Calculated properties

## CoPt₂Cu (P4/mmm)
DFT-r2SCAN results
volume per atom: 13.5 Å³ per atom

## GaAlCl4 (Pnna)
r2SCAN+rVV10 results
volume per atom: 26.2 Å³ per atom

## NaBe2BO3F2 (R3)
DFT-r2SCAN results
volume per atom: 8.3 Å³ per atom
measured: NaBe2BO3F2 (C2): volume = 10.66 Å³/atom (diffraction)

## Na2LiVO4 (Pc)
DFT-r2SCAN results
volume per atom: 13.0 Å³ per atom

## SiI₃F₅ (Cm)
r2SCAN+D4 results
volume per atom: 25.7 Å³ per atom

## Cr₂F₅ (Imma)
r2SCAN+U results
volume per atom: 15.5 Å³ per atom
measured: Cr2F5 (C2/c): volume = 12.87 Å³/atom (diffraction)

## WO₂Cl₂ (Pnma)
DFT-PBE results
volume per atom: 23.9 Å³ per atom

## YCdSbTe (P3m1)
DFT-HSE06 results
volume per atom: 32.4 Å³ per atom